Calculated properties

Q: What does r2SCAN give for YSnSi (Cmcm)?
A: The shear modulus is 46.4 GPa, the Young's modulus is 115 GPa, the Poisson ratio is 0.24, the density is 5.60 g/cm³, the hydrostatic bulk modulus is 69.5 GPa and the universal anisotropy index is 0.87.

Q: What does r2SCAN+U give for Fe(PO4)F (C2/c)?
A: The shear modulus is 31.3 GPa, the Young's modulus is 68.9 GPa, the Poisson ratio is 0.10, the density is 3.31 g/cm³, the hydrostatic bulk modulus is 14.8 GPa and the universal anisotropy index is 5.4.

Task: estimate the r2SCAN result for ScMoAl (Imma).
Answer: shear modulus 69.6 GPa, Young's modulus 178 GPa, Poisson ratio 0.27, density 5.17 g/cm³, hydrostatic bulk modulus 131 GPa and universal anisotropy index 0.26

Task: estimate the r2SCAN result for ZrNbZn4 (F-43m).
Answer: shear modulus 76.3 GPa, Young's modulus 192 GPa, Poisson ratio 0.26, density 7.88 g/cm³, hydrostatic bulk modulus 131 GPa and universal anisotropy index 0.02

Task: estimate the r2SCAN result for Ni5PdPt4 (P4/mmm).
Answer: shear modulus 94.5 GPa, Young's modulus 248 GPa, Poisson ratio 0.31, density 15 g/cm³, hydrostatic bulk modulus 222 GPa and universal anisotropy index 0.60

Q: What does r2SCAN+rVV10 give for CdI2-type hafnium disulfide?
A: The shear modulus is 27.3 GPa, the Young's modulus is 66.4 GPa, the Poisson ratio is 0.22, the density is 6.00 g/cm³, the hydrostatic bulk modulus is 29.6 GPa and the universal anisotropy index is 5.7.
Experimentally, it has a density of 6.03 g/cm³ and a bulk modulus of 31.9 GPa.

Task: estimate the r2SCAN result for BaSr2Al9 (R-3m).
Answer: shear modulus 35.8 GPa, Young's modulus 88.2 GPa, Poisson ratio 0.23, density 3.41 g/cm³, hydrostatic bulk modulus 54.8 GPa and universal anisotropy index 0.14

Task: estimate the r2SCAN result for MoNi2Zn (P4/mmm).
Answer: shear modulus 98.8 GPa, Young's modulus 256 GPa, Poisson ratio 0.30, density 9.47 g/cm³, hydrostatic bulk modulus 208 GPa and universal anisotropy index 0.91

Task: estimate the r2SCAN result for lacunar spinel GaV4Se8 (F-43m).
Answer: shear modulus 42.5 GPa, Young's modulus 106 GPa, Poisson ratio 0.24, density 5.66 g/cm³, hydrostatic bulk modulus 68.3 GPa and universal anisotropy index 0.13

Task: estimate the r2SCAN result for ZrCu2Si2 (I4/mmm).
Answer: shear modulus 76.7 GPa, Young's modulus 198 GPa, Poisson ratio 0.29, density 6.40 g/cm³, hydrostatic bulk modulus 155 GPa and universal anisotropy index 0.05

Task: estimate the r2SCAN result for Ba4InSbO8 (Cmmm).
Answer: shear modulus 51.7 GPa, Young's modulus 133 GPa, Poisson ratio 0.29, density 6.54 g/cm³, hydrostatic bulk modulus 105 GPa and universal anisotropy index 0.16

Q: What does r2SCAN+rVV10 give for Sc4SnTe4 (C2/m)?
A: The shear modulus is 31.3 GPa, the Young's modulus is 77.1 GPa, the Poisson ratio is 0.23, the density is 5.37 g/cm³, the hydrostatic bulk modulus is 47.7 GPa and the universal anisotropy index is 0.50.

Task: estimate the r2SCAN result for Ba2LaO3 (Immm).
Answer: shear modulus 44.8 GPa, Young's modulus 115 GPa, Poisson ratio 0.28, density 6.53 g/cm³, hydrostatic bulk modulus 88.3 GPa and universal anisotropy index 0.06

Q: What does r2SCAN give for AgScV2O7 (C2)?
A: The shear modulus is 34.9 GPa, the Young's modulus is 93.4 GPa, the Poisson ratio is 0.34, the density is 4.05 g/cm³, the hydrostatic bulk modulus is 91.6 GPa and the universal anisotropy index is 1.2.

Q: What does r2SCAN give for ScNi2Pd (P4/mmm)?
A: The shear modulus is 75.8 GPa, the Young's modulus is 196 GPa, the Poisson ratio is 0.30, the density is 8.24 g/cm³, the hydrostatic bulk modulus is 161 GPa and the universal anisotropy index is 0.42.

Q: What does r2SCAN give for Ba2Mg16In (R3m)?
A: The shear modulus is 25.1 GPa, the Young's modulus is 60.2 GPa, the Poisson ratio is 0.20, the density is 2.57 g/cm³, the hydrostatic bulk modulus is 33.2 GPa and the universal anisotropy index is 0.07.

Task: estimate the r2SCAN+rVV10 result for Cd3SeS2 (Fdd2).
Answer: shear modulus 15.5 GPa, Young's modulus 42.8 GPa, Poisson ratio 0.38, density 5.09 g/cm³, hydrostatic bulk modulus 59.8 GPa and universal anisotropy index 1.4

Task: estimate the r2SCAN+rVV10 result for Rb3AgSe2 (R-3c).
Answer: shear modulus 6.1 GPa, Young's modulus 16.4 GPa, Poisson ratio 0.35, density 3.75 g/cm³, hydrostatic bulk modulus 18.0 GPa and universal anisotropy index 0.26

Task: estimate the r2SCAN result for TmMgIn (P-62m).
Answer: shear modulus 46.1 GPa, Young's modulus 110 GPa, Poisson ratio 0.20, density 6.96 g/cm³, hydrostatic bulk modulus 60.6 GPa and universal anisotropy index 0.19

Q: What does r2SCAN give for VMoSi4 (C2/m)?
A: The shear modulus is 165 GPa, the Young's modulus is 389 GPa, the Poisson ratio is 0.18, the density is 5.53 g/cm³, the hydrostatic bulk modulus is 201 GPa and the universal anisotropy index is 0.95.

Q: What does r2SCAN give for Sr2LaBiO6 (C2/m)?
A: The shear modulus is 44.0 GPa, the Young's modulus is 117 GPa, the Poisson ratio is 0.33, the density is 6.40 g/cm³, the hydrostatic bulk modulus is 116 GPa and the universal anisotropy index is 1.7.

Task: estimate the r2SCAN result for Sr3W2O9 (C2/c).
Answer: shear modulus 62.9 GPa, Young's modulus 158 GPa, Poisson ratio 0.25, density 7.10 g/cm³, hydrostatic bulk modulus 106 GPa and universal anisotropy index 0.21

Task: estimate the r2SCAN result for reedmergnerite (NaSi3BO8).
Answer: shear modulus 50.5 GPa, Young's modulus 124 GPa, Poisson ratio 0.23, density 2.78 g/cm³, hydrostatic bulk modulus 70.4 GPa and universal anisotropy index 1.2
Measurements on it find a density of 2.776 g/cm³ (reedmergnerite) and a bulk modulus of 68.7 GPa (triclinic feldspar, B ordered in T1o, high-pressure powder X-ray diffraction).

Task: estimate the r2SCAN result for Ta6CoAl2 (P-62m).
Answer: shear modulus 100 GPa, Young's modulus 258 GPa, Poisson ratio 0.29, density 13.3 g/cm³, hydrostatic bulk modulus 202 GPa and universal anisotropy index 0.16